At the DFT (PBE) level, RbNi2As2 (space group I4/mmm, no. 139) shows a ρ_calc of 5.280 g/cm3, a mean nearest-neighbour (NN) spacing of 2.595 Å, a lattice parameter along the a axis of 4.084 Å, a unit-cell parameter c of 13.30 Å and an average distance from the Rb site to its 16 nearest neighbors of 3.762 Å.

At the DFT (PBE) level, Ba2TiPbO6 (space group Amm2) (remark: doubtful) shows an orientationally averaged effective hole mass (harmonic average) of 1.325 m_0.

According to DFT (PBE), Hf2TiN3 (space group C2/c, no. 15) has a ρ_calc of 11.16 g/cm3, a mean nearest-neighbour (NN) spacing of 2.205 Å, a lattice parameter along the a axis of 5.455 Å, a b-axis length of 9.468 Å, a unit-cell parameter c of 5.459 Å and a conventional unit cell angle β of 109.4 deg.

According to DFT (PBE), zinc-blende cadmium(II) telluride (-1.6% [001] uniaxial strain) (remark: without LO-TO splitting) has a highest Γ-point phonon frequency of 133 cm⁻¹. Experiment gives unstrained CdTe (F-43m) a highest zone-centre phonon of 141 cm⁻¹ (Raman scattering).

At the revPBE level, BaZrAu4Al4 (space group P4mm) shows a calculated energy band gap of 0.00 eV.

According to DFT (PBE), ZrHfTi2O8 (space group P-1, no. 2) ((001) in-plane biaxial strain of -2%) has a lattice parameter along the a axis of 4.686 Å, a b-axis length of 5.549 Å, a unit-cell parameter c of 5.733 Å, a ρ_calc of 5.956 g/cm3, a mean nearest-neighbour (NN) spacing of 1.977 Å and a shortest Ti–X distance (X in the first shell) of 1.934 Å.

At the DFT (PBE) level, GaAl2PAs2 (space group Cm, no. 8) ((001) in-plane biaxial strain of -2.25%) shows a volume per atom of 22.0 Å3/atom.

According to PBE+D3(BJ), Al4Te2SeS (space group P3m1, no. 156) has a single-crystal elastic constant C13 of 11.78 GPa, a single-crystal elastic constant C33 of 33.68 GPa, a single-crystal elastic constant C44 of 9.64 GPa and a νH of 0.250.